Computed values

| compound | symmetry | case | theory | remark | result | expt. |
|---|---|---|---|---|---|---|
| ZnMn₂O₄ (zinc manganite) | Imma | +0.5% (001) biaxial strain | LDA | - | maximum local spin moment 4.482 Bohr magnetons | - |
| Ti₅SnN₆ | C2/m | - | PET-MAD-S 1.6 (machine-learned potential) | - | ΔH_f -1.48 eV/atom | - |
| H₂TeO₄ (metatelluric acid) | P2₁2₁2₁ | -0.75% (001) biaxial strain | r²SCAN+D3(BJ) | - | average volume per atom 10.9 A^3/atom | - |
| ordered PbS₀.₅Se₀.₂₅Te₀.₂₅ | Cmmm | under uniaxial strain of -1% in the [010] direction | PBE | - | average volume per atom 30.2 A^3/atom | - |
| Hf3TiO8 | I-42m | - | revTPSS | - | calculated band gap 3.51 eV | - |
| BaSr₂Ti₃O₉ | P3̄m1 | - | HSE06 | - | calculated band gap 3.21 eV | - |
| ZrGeO₄ (zirconium germanate) | I4₁/a | under uniaxial strain of +1.5% in the [001] direction | PBEsol | - | effective mass of electrons 0.86 m0 | - |
| CuFeCl₄ | - | freestanding sheet, +0.5% in-plane biaxial strain | PBEsol | - | electronic density of states near the Fermi level (within about 0.2 eV) 0.528 states/eV per atom; spin polarisation near the Fermi level -94.32 %; maximum local spin moment 3.616 Bohr magnetons; E(ε) − E(0) 0.013 meV/atom; average in-plane stress (tensile positive) 0.235 N/m | - |
| Sr2BiNbO6 | P4/mmm | - | SevenNet-0 (machine-learned potential) | - | lowest zone-center optical phonon frequency (negative if imaginary) -197.1 cm^-1 | - |
| Sn₂AsF | Pmn2₁ | - | LDA | - | average volume per atom 24.0 A^3/atom | - |
| CdHg5Te6 | P31m | +0.75% shear strain between [1-100] and [0001] | Stillinger-Weber (force field) | - | shearing stress (τ) 0.105 GPa | - |
| L12 NbRu₃ | - | - | PBEsol | - | electronic density of states near the Fermi level (within about 0.2 eV) 1.090 states/eV per atom; average electron speed at the Fermi level 4.977 10⁵ m/s; isotropic shear modulus μ (Hill approximation) 142.5 GPa; Young's modulus (Voigt–Reuss–Hill average) 368.7 GPa; c11 423.9 GPa; c12 234.6 GPa | - |
| Mo2SeTe3 | - | sheet, +0.75% biaxial strain in its plane | optB86b-vdW | doubtful | E_vac − E_F 4.62 eV | - |
| MgSiN₂ (magnesium silicon nitride) | R3m | - | PBE | doubtful | directional harmonic mean hole mass ⟨1/m_h*⟩⁻¹ 0.875 m0 | - |
| InAl5 | C2/m | - | SevenNet-l3i5 (machine-learned potential) | - | lowest zone-center optical phonon frequency (negative if imaginary) 40.22 cm^-1 | - |
| tetrataenite (FeNi) | - | - | PET-OMat-S (machine-learned potential) | - | average volume per atom 11.2 A^3/atom | volume 11.49 Å³/atom (diffraction) |
| BiTaS2Se2 | Cm | +1.5% uniaxial strain along [010] | PBE | - | electronic density of states near the Fermi level (within about 0.2 eV) 0.257 states/eV per atom | - |
| CdFe2O4 | I41/amd | - | MS2 | - | total magnetic moment per atom 0.00 μB per atom | - |
| AgSn4 | P-6m2 | - | PBE | doubtful | electronic density of states near the Fermi level (within about 0.2 eV) 0.400 states/eV per atom | - |
| MgHgZnTe₃ | Imm2 | under uniaxial strain of -1% in the [010] direction | PET-OMAD-S (machine-learned potential) | - | E(ε) − E(0) 0.425 meV/atom; uniaxial tensile stress (negative in compression) -0.413 GPa | - |
| PbSiCSn | R3m | - | PET-OMat-S (machine-learned potential) | doubtful: it includes the strain energy of another functional's geometry | ΔH_f 0.48 eV/atom | - |
| Mn₃Ru₃In₂C₂ | P4̄m2 | - | PBE | - | total magnetic moment per atom 0.62 μB per atom | - |
| cubic tungstic oxide | - | - | AM05 | - | calculated minimum direct band gap 1.587 eV | WO3 (P21/c): smallest direct gap 3.5 eV (direct optical gap, photoelectrochemical) |
| ordered Ba₀.₅Sr₀.₅ZrO₃ | Pmm2 | - | PBEsol | - | calculated minimum direct band gap 3.456 eV | - |